According to DFT (r2SCAN), Sn₅Ge₃ (No. 8) (Cm order with 75% unlike pairs) has a DOS within ~0.2 eV of EF of 0.037 states/eV per atom.
According to MEAM (force field), Co₇Cu₃ (No. 38) has a cell volume per atom of 11 Å³ per atom.
According to PET-MAD-S 1.6+D3(BJ) (machine-learned potential), GaN has a cell volume per atom of 11 Å³ per atom. Experiment gives it a volume of 11.52 Å³/atom (diffraction).
At the DFT (PBEsol) level, Ge₂Si₉C (No. 156) (-0.8% biaxial strain in the (0001) plane) shows a lattice constant a of 3.720 Å, a lattice parameter c of 18.73 Å, a mass per unit volume of 3.032 g/cc, an average nearest-neighbor distance of 2.243 Å, a minimum first-shell coordination distance d_min of Si of 1.921 Å and a maximum first-shell bond length around silicon of 2.423 Å.
At the DFT (PBEsol) level, GeSi₃O₈ (No. 150) shows a cell volume per atom of 16 Å³ per atom.
According to DFT (PBEsol), BaTaIr₆Si₄ (No. 191) has a cell volume per atom of 16 Å³ per atom.
At the HSE06@PBE level, defect chalcopyrite ZnIn₂Te₄ (+1.6% biaxial strain in the (001) plane) shows a computed minimum direct energy gap of 1.421 eV. Experiment gives unstrained ZnIn2Te4 (I-4) a smallest direct gap of 1.87 eV (reflectivity).
At the DFT (PBEsol) level, In₂AlGaTe₆ (No. 1) shows a hole effective mass mh* harmonically averaged over directions of 0.298 m_0.
At the HSEsol level, CuSnO₃ (No. 155) shows a maximum atom-resolved spin moment of 0.670 μB.
According to hybrid DFT (HSE06), YSc₄InN₆ (No. 8) (+2% biaxial strain in the (100) plane, other dimensions held) has a computed band gap of 1.5 eV.
According to DFT (PBEsol), CoAgSi₂ (No. 26) (-3% biaxial strain in the (100) plane, other dimensions held) has a DOS within ~0.2 eV of EF of 0.333 states/eV per atom, an E_strained − E_unstrained of 27.82 meV per atom and an average in-plane normal stress (+ tensile, − compressive) of -11.37 GPa.
According to DFT (r2SCAN), Ga₂NP (No. 115) has a computed band gap of 0.9 eV.